First-principles data

HLE17 run on ilmenite NiTiO₃ (space group #148), under an applied pressure of 12 GPa finished: hole effective mass mh* harmonically averaged over directions = 1.572 m_0, largest on-site spin moment = 1.565 μ_B; vs measured: NiTiO3 (R-3) at ambient pressure: ordered moment = 2.25 μB (powder, for Ni, neutron diffraction)
DFT-r2SCAN run on CrNi₇ (space group #123) finished: net magnetic moment μ = 0.83 μB/atom
M08-HX run on Sr2TeSe2 (space group I4/mmm), at 2 GPa finished: calculated VBM–CBM gap = 3.90 eV
DFT-r2SCAN run on Ba₂HfNbO₆ (space group #225), +3% equibiaxial strain in (111) finished: V/N = 14.6 Å³ per atom
TASK run on U₂O₂Cl₅ (space group #65) (remark: doubtful) finished: DOS near EF (about ±0.2 eV) = 0.568 states/eV per atom, near-EF spin polarization = 100 %
DFT-r2SCAN run on La₄Ag₂InGa (space group #166) finished: lattice parameter along the a axis = 5.445 Å, c lattice constant = 26.68 Å, volumetric mass density = 6.951 g/cm^3, average nearest-neighbor distance = 3.247 Å
SevenNet-0 (machine-learned potential) run on CaPdNi (space group #74) (remark: without LO-TO splitting) finished: top zone-centre optical mode = 217 cm^-1
DFT-PBEsol run on WCo₂Zn (space group #123), -1.6% equibiaxial strain in (001) finished: DOS near EF (about ±0.2 eV) = 0.747 states/eV per atom, average band velocity magnitude at EF = 3.853 10⁵ m/s, E_strain = 6.119 meV per atom, ⟨σ∥⟩ (tension positive) = -5.044 GPa
r²SCAN-L run on In₂CoNiSn₂ (space group #160) finished: calculated VBM–CBM gap = 0.00 eV
HSE06+D3 run on PNO2F6 (space group C2/m), -2% biaxial strain in the (001) plane finished: calculated smallest valence-to-conduction band gap at the same k-point = 5.784 eV, E_strain = 2.292 meV per atom, ⟨σ∥⟩ (tension positive) = -0.814 GPa
MGGAC run on C₁₈H₁₆Cl₂N₄O₂S₂ (space group #2) (remark: doubtful) finished: hole effective mass mh* harmonically averaged over directions = 8.108 m_0
DFT-HSE06 run on ordered AlP₀.₅Sb₀.₅ (space group #43), ordered, space group I-4 finished: lattice parameter along the a axis = 8.231 Å, b lattice parameter = 8.232 Å, c lattice constant = 11.55 Å, volumetric mass density = 3.510 g/cm^3, average nearest-neighbor distance = 2.456 Å